DFT results

| crystal | symmetry | case | functional | result | measured |
|---|---|---|---|---|---|
| h-BN | P63/mmc | - | GW (G0W0 from PBE) | theoretical smallest direct gap 5.134 eV | BN (hexagonal (layered), P63/mmc): smallest direct gap = 6.42 eV (film, 300 K, photocurrent excitation spectroscopy) |
| TiVP2 | Imm2, No. 44 | biaxially strained by +1.6% in the (010) plane | PBE | volume 14.7 Å³/atom | - |
| Ti3VSi8 | Amm2, No. 38 | - | BLYP | formation energy -0.21 eV/atom | - |
| Zn4Te2SSe | Amm2, No. 38 | under 2 GPa | HSE06@PBE | theoretical smallest direct gap 1.853 eV | - |